C2H8N4O3 (space group P21/c); r²SCAN+D3(BJ); lattice parameter a: 8.950 Å; lattice constant b: 4.804 Å; c-axis lattice parameter: 13.19 Å; ρ: 1.595 g/cm^3; average nearest-neighbor distance ⟨dNN⟩: 1.075 Å; interaxial angle β in the conventional cell: 92.53 degrees
Pb2CGe (space group R3m); r2SCAN meta-GGA; lattice parameter a: 4.091 Å; c-axis lattice parameter: 20.87 Å; ρ: 8.219 g/cm^3; average nearest-neighbor distance ⟨dNN⟩: 2.426 Å; minimum distance from C to its nearest neighbors: 2.295 Å; maximum first-shell C–neighbour separation r_max: 2.452 Å
Sr2Pt6Si (space group C2/m), -1.5% uniaxial strain along [100]; r2SCAN meta-GGA; lattice parameter a: 9.689 Å; lattice constant b: 5.713 Å; c-axis lattice parameter: 6.208 Å; ρ: 13.70 g/cm^3; average nearest-neighbor distance ⟨dNN⟩: 2.581 Å; minimum distance from Pt to its nearest neighbors: 2.432 Å
AlB2-type ZrB2 (space group P6/mmm), -2% uniaxial strain along [0001]; r2SCAN meta-GGA; lattice parameter a: 3.180 Å; c-axis lattice parameter: 3.481 Å; ρ: 6.148 g/cm^3; average nearest-neighbor distance ⟨dNN⟩: 2.067 Å; minimum distance from Zr to its nearest neighbors: 2.530 Å; maximum first-shell Zr–neighbour separation r_max: 2.530 Å; vs lab value: unstrained ZrB2 (P6/mmm): a = 3.17, c = 3.53 Å, density = 6.1 g/cm³ (theoretical density)
Al2In3Sb5 (space group R3m); r2SCAN meta-GGA; lattice parameter a: 4.530 Å; c-axis lattice parameter: 55.47 Å; ρ: 5.091 g/cm^3; average nearest-neighbor distance ⟨dNN⟩: 2.737 Å
Zn3Sb2 (space group C2/m), +2.4% biaxial strain in the (010) plane; r2SCAN meta-GGA; lattice parameter a: 16.91 Å; lattice constant b: 4.390 Å; c-axis lattice parameter: 7.806 Å; ρ: 5.552 g/cm^3; average nearest-neighbor distance ⟨dNN⟩: 2.587 Å; minimum distance from Sb to its nearest neighbors: 2.589 Å; vs lab value: unstrained Zn3Sb2 (orthorhombic): density = 6.33 g/cm³
delafossite AgAlO2 (space group R-3m), -1.6% uniaxial strain along [1-100]; HSE06 hybrid DFT; lattice parameter a: 2.858 Å; c-axis lattice parameter: 18.36 Å; ρ: 6.337 g/cm^3; average nearest-neighbor distance ⟨dNN⟩: 1.950 Å; minimum distance from Al to its nearest neighbors: 1.899 Å; maximum first-shell Al–neighbour separation r_max: 1.923 Å; vs lab value: unstrained AgAlO2 (3-layer polytype, R-3m): a = 2.89, c = 18.27 Å (powder)
GeSbTe3 (space group R3m), +3% biaxial strain in the (0001) plane; r²SCAN+rVV10; lattice parameter a: 4.220 Å; c-axis lattice parameter: 30.16 Å; ρ: 6.182 g/cm^3; average nearest-neighbor distance ⟨dNN⟩: 2.959 Å; minimum distance from Ge to its nearest neighbors: 2.836 Å; maximum first-shell Ge–neighbour separation r_max: 3.137 Å
SnAl4SiSe2 (space group I-4); HSE06 hybrid DFT; lattice parameter a: 5.829 Å; c-axis lattice parameter: 11.80 Å; ρ: 3.419 g/cm^3; average nearest-neighbor distance ⟨dNN⟩: 2.484 Å
Al5InP2As4 (space group P3m1), at 2 GPa; HSE06 hybrid DFT; lattice parameter a: 3.978 Å; c-axis lattice parameter: 19.55 Å; ρ: 3.790 g/cm^3; average nearest-neighbor distance ⟨dNN⟩: 2.412 Å; minimum distance from As to its nearest neighbors: 2.418 Å; maximum first-shell As–neighbour separation r_max: 2.602 Å
MoV2O8 (space group Cmm2), -1.5% uniaxial strain along [100]; r2SCAN meta-GGA; lattice parameter a: 3.600 Å; lattice constant b: 19.30 Å; c-axis lattice parameter: 4.110 Å; ρ: 3.789 g/cm^3; average nearest-neighbor distance ⟨dNN⟩: 1.723 Å; minimum distance from Mo to its nearest neighbors: 1.698 Å; vs lab value: MoV2O8 (Cmm2): a = 3.62, b = 19.4, c = 4.13 Å (diffraction, on the paper's own axes)
TaMo2B2 (space group P4/mbm); r2SCAN meta-GGA; lattice parameter a: 6.091 Å; c-axis lattice parameter: 3.174 Å; ρ: 11.13 g/cm^3; average nearest-neighbor distance ⟨dNN⟩: 2.208 Å; minimum distance from Mo to its nearest neighbors: 2.383 Å; maximum first-shell Mo–neighbour separation r_max: 2.440 Å
Ta2Ir5RuGe4 (space group I4/mmm), +1.6% biaxial strain in the (001) plane; r2SCAN meta-GGA; lattice parameter a: 4.176 Å; c-axis lattice parameter: 20.47 Å; ρ: 15.95 g/cm^3; average nearest-neighbor distance ⟨dNN⟩: 2.636 Å; minimum distance from Ir to its nearest neighbors: 2.573 Å; maximum first-shell Ir–neighbour separation r_max: 3.108 Å
LaYAg3Zn (space group Cm), -2% biaxial strain in the (100) plane; r2SCAN meta-GGA; lattice parameter a: 10.78 Å; lattice constant b: 4.567 Å; c-axis lattice parameter: 7.042 Å; ρ: 7.702 g/cm^3; average nearest-neighbor distance ⟨dNN⟩: 2.835 Å; minimum distance from Zn to its nearest neighbors: 2.629 Å
Mo2W3 (space group Fmmm), -1.5% uniaxial strain along [001]; r2SCAN meta-GGA; lattice parameter a: 3.176 Å; lattice constant b: 4.515 Å; c-axis lattice parameter: 22.00 Å; ρ: 15.65 g/cm^3; average nearest-neighbor distance ⟨dNN⟩: 2.712 Å; minimum distance from W to its nearest neighbors: 2.710 Å
Ba2HfTaO6 (space group P4/mmm), -2% biaxial strain in the (110) plane; r2SCAN meta-GGA; lattice parameter a: 5.821 Å; c-axis lattice parameter: 4.047 Å; ρ: 8.846 g/cm^3; average nearest-neighbor distance ⟨dNN⟩: 2.190 Å; minimum distance from O to its nearest neighbors: 1.992 Å; maximum first-shell O–neighbour separation r_max: 2.117 Å